PN4H8I (P4/nbm): calculated and measured properties

Volume
- calculated, r2SCAN+rVV10: 11.97 Å³/atom
- calculated, r2SCAN+D4: 12.18 Å³/atom
- expt.: 12.34 Å³/atom (diffraction)